Simulation summary

PdAuSn8 (C222) by r2SCAN => lattice constant a 6.500 Å, lattice constant b 11.84 Å, lattice constant c 6.457 Å, density 8.375 g/cm³, mean distance to the nearest neighbour 2.819 Å, shortest distance from Pd to its first shell of neighbours 2.799 Å
PtSSe, freestanding sheet by RPBE => lowest optical phonon at the zone centre (negative if imaginary) 192.7 cm⁻¹
Ca4Bi2O (I4/mmm) by PBE => volume 27.0 Å³/atom
Ba2LaAg5S6 (C2/m), +1.2% biaxial strain in the (001) plane by PBEsol => volume 23.2 Å³/atom [expt.: unstrained Ba2LaAg5S6 (C2/m): volume 23.47 Å³/atom (diffraction)]
Na3As-type sodium antimonide by WC (remark: without LO-TO splitting) => highest zone-center phonon 205 cm-1
cuprite-type silver oxide by PBEsol => volume 17.5 Å³/atom [expt.: volume 17.98 Å³/atom (diffraction)]
SnSiO4 (Cmmm), -0.8% biaxial strain in the (100) plane by GW (G₀W₀@PBE) => calculated band gap 3.86 eV
In4GaAl2P7 (R3m), +3% uniaxial strain along [11-20] by GFN1-xTB (tight binding) => energy relative to the unstrained cell 5.089 meV/atom, uniaxial stress, positive in tension 2.236 GPa
YSc4AlN6 (P4mm), -1% biaxial strain in the (001) plane by MACE-MPA-0 (machine-learned potential) => energy relative to the unstrained cell 1.351 meV/atom, mean in-plane stress, positive in tension -2.327 GPa
La4N2S3 (Pnnm) by r²SCAN+D3(BJ)-ATM => volume 23.4 Å³/atom
ordered Sn1.5Ge0.5SiN4 (C2) by PET-OMAD-S (machine-learned potential) (remark: without LO-TO splitting) => highest zone-center phonon 903 cm-1
MnFe2Ni9 (P-3m1), -0.75% uniaxial strain along [1-100] by PBEsol => magnetic moment 1.18 μB/atom